Experimentally, PbTiO3 (P4mm) has a volume of 12.68 Å³/atom (298 K, diffraction). With DFT-LDA, we obtain for tetragonal lead titanate (space group P4mm) an atomic volume of 12.0 A^3/atom.

When unstrained MgB2 (P6/mmm) is measured, the volume is 9.68 Å³/atom (diffraction). With vdW-DF-cx, we obtain for AlB2-type MgB2 (space group P6/mmm) (+1.6% uniaxial strain along [0001]) an atomic volume of 9.9 A^3/atom.

With DFT (PBEsol), we obtain for D022 vanadium trialuminide (uniaxially strained by +1.5% along [110]) an atomic volume of 14.6 A^3/atom.

When NaZnSb (P4/nmm) is measured, the volume is 24.61 Å³/atom (diffraction). With PET-OMAD-S (machine-learned potential), we obtain for sodium zinc antimonide (space group P4/nmm) an atomic volume of 23.8 A^3/atom.

Calculations on MgCu2-type SrAl2 (space group Fd-3m) with DFT (PBE) yield an atomic volume of 23.8 A^3/atom.

In experiments on NaNO3 (R-3c) at ambient pressure, the volume is 12.48 Å³/atom (293 K, diffraction). With DFT (r2SCAN), we obtain for nitratine (sodium nitrate) (under an applied pressure of 5 GPa) an atomic volume of 10.8 A^3/atom.

Calculations on Zr2CN (space group P4/mmm) (superlattice with 1/1 periodicity) with PET-OMat-S (machine-learned potential) yield an atomic volume of 12.6 A^3/atom.

In experiments on HgS (F-43m), the volume is 25.05 Å³/atom (diffraction). Calculations on β-HgS (space group F-43m) with PW91 yield an atomic volume of 27.4 A^3/atom.

In the lab, Ca3NSb (Pm-3m) shows a volume of 22.87 Å³/atom (diffraction). With vdW-DF-cx, we obtain for antiperovskite Ca3NSb an atomic volume of 22.4 A^3/atom.

Measurements on MoAl3 (Cm) find a volume of 15.11 Å³/atom (diffraction). Calculations on MoAl3 (space group Pm-3m) with DFT (r2SCAN) yield an atomic volume of 15.1 A^3/atom.

Measurements on BaCl2 (Fm-3m) find a volume of 32.95 Å³/atom (diffraction). With DFT (PBEsol), we obtain for fluorite-type barium chloride an atomic volume of 31.7 A^3/atom.

In experiments on unstrained ZnO (P63mc), the volume is 11.90 Å³/atom (298 K, diffraction). Calculations on wurtzite ZnO (space group P63mc) (-1% biaxial strain in the (0001) plane) with Tersoff (force field) yield an atomic volume of 11.7 A^3/atom.

Experimentally, MgPd (Pm-3m) has a volume of 15.78 Å³/atom (diffraction). Calculations on CsCl-type MgPd (space group Pm-3m) with DFT (PBEsol) yield an atomic volume of 15.6 A^3/atom.

Measurements on unstrained KF (Fm-3m) find a volume of 19.11 Å³/atom (diffraction). Calculations on carobbiite (potassium fluoride) ((001) plane strained biaxially by +2%) with DFT (PBEsol) yield an atomic volume of 19.3 A^3/atom.

Experiment gives CdS (F-43m) a volume of 24.81 Å³/atom (diffraction). With DFT-LDA, we obtain for zinc-blende cadmium sulfide an atomic volume of 24.0 A^3/atom.

Calculations on YScGaN3 (space group P3m1) with PET-OMat-S+D3(BJ) (machine-learned potential) yield an atomic volume of 11.7 A^3/atom.

Calculations on HfSiC2 (space group R3m) ((0001) plane strained biaxially by +1%) with DFT-LDA yield an atomic volume of 12.9 A^3/atom.

With r2SCAN+SOC, we obtain for vanadium phosphide (space group P6_3/mmc) an atomic volume of 13.7 A^3/atom.

Experiment gives TaAl3 (I4/mmm) a volume of 15.75 Å³/atom (293 K, diffraction). Calculations on D022 tantalum trialuminide with DFT (PBE) yield an atomic volume of 15.9 A^3/atom.

Calculations on Zn2SeTe (space group P-4m2) (+2% uniaxial strain along [001]) with Stillinger-Weber (force field) yield an atomic volume of 25.8 A^3/atom.

With RPBE, we obtain for La3ScN (space group Pm-3m) an atomic volume of 28.7 A^3/atom.

Experiment gives BAsO4 (I-4) at ambient pressure a volume of 11.26 Å³/atom (diffraction). Calculations on cristobalite-type boron arsenate (under an applied pressure of 5 GPa) with DFT-LDA yield an atomic volume of 10.3 A^3/atom.

As measured, unstrained BAs (F-43m) has a volume of 13.63 Å³/atom (diffraction). With GFN1-xTB (tight binding), we obtain for cubic boron arsenide ((001) plane strained biaxially by -2.4%) an atomic volume of 12.6 A^3/atom.

With r2SCAN+D3(BJ)-ATM, we obtain for Mo3NbN4 (space group P4/mmm) an atomic volume of 10.2 A^3/atom.

In experiments on unstrained GaAs (F-43m), the volume is 22.59 Å³/atom (diffraction). With GFN1-xTB (tight binding), we obtain for gallium arsenide ((111) plane strained biaxially by +1.5%) an atomic volume of 24.6 A^3/atom.

With WC, we obtain for calcium digermanide (space group I4/mmm) an atomic volume of 23.6 A^3/atom.

Experimentally, unstrained PtSn (P63/mmc) has a volume of 19.81 Å³/atom (diffraction). With optB88-vdW, we obtain for NiAs-type PtSn ((0001) plane strained biaxially by -3.6%) an atomic volume of 20.1 A^3/atom.

With RPBE, we obtain for B2 ScCd (space group Pm-3m) an atomic volume of 23.1 A^3/atom.

In the lab, YIn3 (Pm-3m) shows a volume of 24.33 Å³/atom (diffraction). With DFT-LDA, we obtain for AuCu3-type YIn3 (space group Pm-3m) an atomic volume of 23.0 A^3/atom.

When unstrained Y (P63/mmc) is measured, the volume is 33.01 Å³/atom (diffraction). Calculations on hcp yttrium (space group P6_3/mmc) ((11-20) plane strained biaxially by -0.75%) with MACE-MPA-0 (machine-learned potential) yield an atomic volume of 32.1 A^3/atom.

Experiment gives SiO2 (P3121) a volume of 12.58 Å³/atom (diffraction). With PBEsol+D3, we obtain for α-quartz silica an atomic volume of 11.6 A^3/atom.

Experiment gives LiIrIn2 (Fm-3m) a volume of 16.88 Å³/atom (diffraction). With PET-OMAD-S (machine-learned potential), we obtain for LiIrIn2 (space group Fm-3m) an atomic volume of 16.7 A^3/atom.